DFT results

BiSbTe₃ in R3m; PBE+D3(BJ); polycrystalline shear modulus in the Voigt-Reuss-Hill approximation 24.83 GPa; Young's modulus (Voigt–Reuss–Hill average) 61.58 GPa; elastic constant C11 78.42 GPa; elastic constant C12 18.68 GPa; elastic constant C13 28.13 GPa; elastic constant C33 51.88 GPa
rock salt strontia; rigid-ion Morse (force field); polycrystalline shear modulus in the Voigt-Reuss-Hill approximation 41.56 GPa; Young's modulus (Voigt–Reuss–Hill average) 105.5 GPa; elastic constant C11 171.5 GPa; elastic constant C12 28.42 GPa; elastic constant C44 28.41 GPa; νH 0.269 [measured: shear modulus 59 GPa (cubic, 293 K, polycrystal average from single-crystal data), Young's modulus 143 GPa (cubic, polycrystal, 293 K), C11 173 GPa (NaCl type, single crystal, 298 K, adiabatic), C12 46 GPa (298 K), C44 56 GPa (single crystal, single-crystal ultrasonics), Poisson's ratio 0.21 (cubic, polycrystal, 293 K)]
Sn₅C₃ in Pmm2; PET-MAD-S 1.6 (machine-learned potential); polycrystalline shear modulus in the Voigt-Reuss-Hill approximation 45.69 GPa; Young's modulus (Voigt–Reuss–Hill average) 117.9 GPa
AlTaZrC in P3m1; MACE-MPA-0 (machine-learned potential); polycrystalline shear modulus in the Voigt-Reuss-Hill approximation 91.11 GPa; Young's modulus (Voigt–Reuss–Hill average) 227.8 GPa; Γ-point frequency of the computational cell's topmost phonon branch 546.4 cm^-1; ΔE vs. P-3m1 order -11.68 meV/atom; νH 0.250; longitudinal sound velocity vl (polycrystalline) 5.756 km/s
MoTaN in P3m1; PET-OMAD-S (machine-learned potential); polycrystalline shear modulus in the Voigt-Reuss-Hill approximation 102.3 GPa; Young's modulus (Voigt–Reuss–Hill average) 273.2 GPa; elastic constant C11 396.9 GPa; elastic constant C12 179.0 GPa; elastic constant C13 225.7 GPa; elastic constant C33 450.9 GPa
8H-silicon carbide, P63mc symmetry prior to optimization; PBEsol; polycrystalline shear modulus in the Voigt-Reuss-Hill approximation 186.7 GPa; Young's modulus (Voigt–Reuss–Hill average) 437.2 GPa; elastic constant C11 492.8 GPa; elastic constant C12 115.0 GPa; elastic constant C13 57.84 GPa [measured: SiC (phase not stated): shear modulus 190 GPa (typical value), Young's modulus 480 GPa (whisker)]
Zn₄SSe₂Te in P3m1; PET-MAD-S 1.6 (machine-learned potential); polycrystalline shear modulus in the Voigt-Reuss-Hill approximation 28.80 GPa; Young's modulus (Voigt–Reuss–Hill average) 74.36 GPa; elastic constant C11 98.30 GPa; elastic constant C12 42.06 GPa; elastic constant C13 33.82 GPa; elastic constant C33 118.6 GPa
Al₇Cu₄Ni₂Co₂ in P3m1; MACE-MPA-0 (machine-learned potential); polycrystalline shear modulus in the Voigt-Reuss-Hill approximation 48.93 GPa; Young's modulus (Voigt–Reuss–Hill average) 129.4 GPa; elastic constant C11 188.7 GPa; elastic constant C12 102.2 GPa; elastic constant C13 65.54 GPa; elastic constant C33 248.2 GPa
In₅P₂As₃ in R3m; SevenNet-0 (machine-learned potential); polycrystalline shear modulus in the Voigt-Reuss-Hill approximation 20.23 GPa; Young's modulus (Voigt–Reuss–Hill average) 53.08 GPa
AgIrTi₆ in Pm-3; MACE-MPA-0 (machine-learned potential); polycrystalline shear modulus in the Voigt-Reuss-Hill approximation 25.32 GPa; Young's modulus (Voigt–Reuss–Hill average) 71.68 GPa; elastic constant C11 178.4 GPa; elastic constant C12 122.5 GPa; elastic constant C44 23.68 GPa
FeKTe₂ in C2/c; PET-OMat-S (machine-learned potential); polycrystalline shear modulus in the Voigt-Reuss-Hill approximation 5.20 GPa; Young's modulus (Voigt–Reuss–Hill average) 13.84 GPa; νH 0.331; longitudinal sound velocity vl (polycrystalline) 2.164 km/s; polycrystalline transverse sound velocity 1.089 km/s; Debye temperature from elastic constants 113.2 K
Al₃Ti₄C₆ in P6₃/mmc; MACE-MPA-0 (machine-learned potential); polycrystalline shear modulus in the Voigt-Reuss-Hill approximation 139.4 GPa; Young's modulus (Voigt–Reuss–Hill average) 346.9 GPa; elastic constant C11 435.5 GPa; elastic constant C12 163.9 GPa; elastic constant C13 122.3 GPa; elastic constant C33 365.3 GPa
cubic perovskite strontium lithium hydride; PBEsol; polycrystalline shear modulus in the Voigt-Reuss-Hill approximation 49.65 GPa; Young's modulus (Voigt–Reuss–Hill average) 109.6 GPa; elastic constant C11 116.1 GPa; elastic constant C12 11.10 GPa; elastic constant C44 47.85 GPa
Cd₄Se₃Te in Pmm2, constrained to the Hg₄Se₃Te lattice; Stillinger-Weber (force field); polycrystalline shear modulus in the Voigt-Reuss-Hill approximation 27.19 GPa; Young's modulus (Voigt–Reuss–Hill average) 68.80 GPa; νH 0.265; longitudinal sound velocity vl (polycrystalline) 3.850 km/s; polycrystalline transverse sound velocity 2.177 km/s; Debye temperature from elastic constants 233.4 K
HfSi₂CGe₂ in P3m1; PET-MAD-S 1.6 (machine-learned potential); polycrystalline shear modulus in the Voigt-Reuss-Hill approximation 37.39 GPa; Young's modulus (Voigt–Reuss–Hill average) 100.1 GPa; elastic constant C11 176.6 GPa; elastic constant C12 69.08 GPa; elastic constant C13 66.23 GPa; elastic constant C33 174.6 GPa
In5SbAs4 in Cm; SevenNet-l3i5 (machine-learned potential); polycrystalline shear modulus in the Voigt-Reuss-Hill approximation 18.94 GPa; Young's modulus (Voigt–Reuss–Hill average) 49.80 GPa